Computed values

1. wurtzite InP (space group P63mc): PET-OMat-S (machine-learned potential) (remark: without LO-TO splitting) top optical phonon 312 cm-1; vs observed: InP (F-43m): highest zone-centre phonon 304 cm⁻¹ (at room temperature, by Raman scattering, on a single crystal)
2. TiIn (space group P4/mmm): GGA-PBE density of states within about 0.2 eV of the Fermi level 0.859 states/eV per atom, mean Fermi velocity 3.505 10⁵ m/s, energy relative to the CuPt type structure -150.8 meV/atom
3. PTaC2 (space group P3m1): GGA-PBE volume 14.6 Å³/atom
4. Ba2InTaO6 (space group P4/mmm): PET-MAD-S 1.6 (machine-learned potential) volume 14.4 Å³/atom
5. InN: GGA-PBE (remark: doubtful) elastic constant C44 45.51 GPa, Poisson's ratio (Hill average) 0.314, Vickers hardness (empirical estimate) 7.788 GPa, longitudinal speed of sound in a polycrystal 5.346 km/s, transverse speed of sound in a polycrystal 2.786 km/s, elastic Debye temperature 367.6 K; vs observed: Vickers hardness 11.2 GPa, Debye temperature 660 K (wurtzite, calorimetric, calorimetry); InN (P63mc): C44 55 GPa (film, grazing-incidence inelastic x-ray scattering)
6. RbLiTa2O6 (space group Cmmm), constrained to the KLiTa2O6 lattice: TPSS computed smallest direct gap 2.357 eV
7. CoPt7Ni6 (space group C2/m): LDA energy of formation -0.07 eV/atom
8. Mn2CoCuSb2 (space group R3m): GGA-PBEsol density of states within about 0.2 eV of the Fermi level 0.284 states/eV per atom, spin polarisation near the Fermi level 96.90 %, largest spin moment on one atom 3.718 μB